According to RPBE, the (010) surface of ZrTaMo (Cmmm) (6.9 Å film) has a DOS within ~0.2 eV of EF of 1.533 states/eV per atom.
According to PBEsol, NbLi4KO5 (P-1, no. 2) has an a-axis lattice constant of 5.762 angstrom, a unit-cell parameter b of 5.890 angstrom, a c-axis lattice parameter of 8.177 angstrom, a volumetric mass density of 3.351 g cm⁻³, an average nearest-neighbor distance of 1.985 angstrom and a Nb–neighbour distance averaged over the 5 closest atoms of 1.960 angstrom. In experiments on it, a = 8.169, b = 5.922, c = 5.897 Å (single crystal, X-ray diffraction, on the paper's own axes).
According to HSE06@PBE, Mg4ZnCdO6 (C2/m) has a calculated energy band gap of 3.92 eV.
According to PBE, Al5Mo (C2/c, no. 15) has a DOS within ~0.4 eV of EF of 0.254 states/eV per atom.
According to PBE, the neutral point defect V_N (next to 2 In and 4 Sc) in InSc6YN8 (Cmmm, no. 65) (32-atom host supercell, chemical potentials taken from the elemental phases) has a defect formation enthalpy ΔHf of 2.05 eV.
At the PBE0 level, PbTiO3 (lead titanate) (I4/mcm, no. 140) shows a calculated energy band gap of 3.52 eV.
At the PET-MAD-S 1.6 (machine-learned potential) level, the (11-20) surface of Ga2NP (P3m1) (3.5 Å film) shows an E_surf of 0.36 J m-2.
At the r2SCAN+rVV10 level, TaCu3Se3S (R3m, no. 160) (remark: doubtful: it includes the strain energy of another functional's geometry) shows an E_form of -0.62 eV/atom.